First-principles data

Within r2SCAN, trigonal GaIn2N3 [P3m1, #156] is found to have a ρ_calc of 6.662 g/cm^3, an average distance from each atom to its closest neighbor of 2.057 Å, a lattice parameter along the a axis of 3.414 Å, a c of 16.85 Å and a ⟨d_NN⟩ (N site, 4-fold coordination) of 2.098 Å.
Within PBEsol, orthorhombic N4NbW2Zr [Pmm2, #25] (biaxially strained by -1% in the (001) plane) is found to have a N(E) within ~0.2 eV of E_F of 0.250 states/eV per atom, an elastic strain energy of 4.581 meV/atom and a mean in-plane stress σ_∥ (positive = tensile) of -6.923 GPa.
Within PBE, hexagonal BCZn [P-6m2, #187] (remark: doubtful) is found to have a Fermi velocity averaged over the Fermi surface of 10.11 10⁵ m/s.
tetragonal BaHf2O6Pb [P4/mmm, #123] (biaxially strained by +0.8% in the (001) plane) was studied in HSE06@PBE (remark: doubtful: the step to a band edge, which was taken from another method's bands, may not hold here), where its theoretical direct gap E_g,dir equals 5.005 eV.
chalcopyrite MgSiN2 [I-42d] was studied in PBEsol, where its static dielectric constant ε_0 equals 9.0. Experiment gives MgSiN2 (Pna21) a static permittivity of 10 (powder).
tetragonal ditungsten boride (W2B) [I4/mcm, #140] was studied in LDA, where its theoretical band gap equals 0.00 eV. Experimentally, W2B (I4/mcm) has a band gap of 0 eV (a metal, no gap).
SiGe [Cm] (+1.5% shear strain between [010] and [001]) was studied in r2SCAN, where its theoretical direct gap E_g,dir equals 1.103 eV.
rhombohedral ordered MgSn0.5Ge0.5O3 [R3, #146] was studied in mBJ, where its directional harmonic mean hole mass ⟨1/m_h*⟩⁻¹ equals 2.286 m0.
monoclinic Ge2Si4W3 [Cm, #8] (at a pressure of 8 GPa) was studied in r2SCAN, where its volume per atom equals 13.5 Å^3/atom.
Within r2SCAN, rhombohedral AgCo [R-3m, #166] (ISPIN = 1) (remark: doubtful) is found to have a N(E) within ~0.4 eV of E_F of 1.819 states/eV per atom.
Within GFN1-xTB (tight binding), Ga3AlAs4 [P3m1] is found to have a lowest optical-branch frequency at the BZ center (negative for an imaginary mode) of 39.82 cm⁻¹.
Within PBEsol, 15R-zinc sulphide [R3m, #160] (shear strain of +4.5% between the [11-20] and [1-100] directions) is found to have a directional harmonic mean hole mass ⟨1/m_h*⟩⁻¹ of 0.423 m0, an elastic strain energy of 4.111 meV/atom and a τ of 1.513 GPa. Measurements on unstrained ZnS (phase not stated) find a hole mass of 0.59 m_e.
rhombohedral ordered Hf0.2Zr0.8O2 [R-3m, #166] was studied in MACE-MPA-0 (machine-learned potential), where its elastic modulus C44 equals 157.4 GPa, its Poisson's ratio (Voigt–Reuss–Hill average) equals 0.337, its longitudinal wave speed c_L in a polycrystal equals 7.118 km s⁻¹, its speed of sound (shear waves, polycrystal) equals 3.533 km s⁻¹ and its θ_D from elastic constants equals 525.7 K.
Within revPBE+D3(BJ), rhombohedral Ba2ClP [R-3m, #166] (uniaxially strained by -1.6% along [11-20]) is found to have a theoretical direct gap E_g,dir of 1.189 eV.
Within PET-MAD-S 1.6 (machine-learned potential), tetragonal BClLi4N2 [P4/mmm, #123] is found to have a lowest optical-branch frequency at the BZ center (negative for an imaginary mode) of 167.4 cm⁻¹.
Ni7Au [P4/mmm] was studied in EAM (force field), where its lowest optical-branch frequency at the BZ center (negative for an imaginary mode) equals 102.8 cm⁻¹.
HfNiGe [F-43m] (-2% biaxial strain in the (001) plane) was studied in GW (G0W0@PBE), where its theoretical direct gap E_g,dir equals 1.834 eV.
Within HSE06@PBE, orthorhombic ordered Cd0.5Zn0.5Se [Pmn2_1, #31] is found to have a theoretical band gap of 1.54 eV. As measured, Cd0.5Zn0.5Se (alloy, F-43m) has a band gap of 2.1 eV (experimental value quoted from Adachi's 2009 compilation).
Within PBE+D3(BJ), Cd3SSe2 [Cm] (remark: doubtful: it includes the strain energy of another functional's geometry) is found to have an energy relative to the Imm2 ordering of 1.812 meV/atom.
cubic Co2Hf [Fd-3m, #227] was studied in PET-OMAD-S (machine-learned potential) (remark: without LO-TO splitting), where its highest optical phonon frequency at Γ equals 323 cm⁻¹.
Within PBE, orthorhombic Al2LaLuO6 [Imm2, #44] is found to have a lattice parameter along the a axis of 5.334 Å, a b of 7.526 Å, a c of 5.321 Å, a ρ_calc of 7.210 g/cm^3 and an average distance from each atom to its closest neighbor of 1.989 Å.
Within PW91, TaNbCo4 [P-3m1] is found to have a theoretical band gap of 0.00 eV.
Within PBEsol, Hg4S3Te [Cm] is found to have a theoretical band gap of 0.00 eV.
monoclinic As4Mo3Nb [Pm, #6] (biaxially strained by -1% in the (001) plane) was studied in PBEsol, where its lattice parameter along the a axis equals 5.927 Å, its b equals 3.344 Å, its c equals 6.495 Å, its ρ_calc equals 8.778 g/cm^3, its average distance from each atom to its closest neighbor equals 2.524 Å and its d_min(As–first shell) equals 2.494 Å.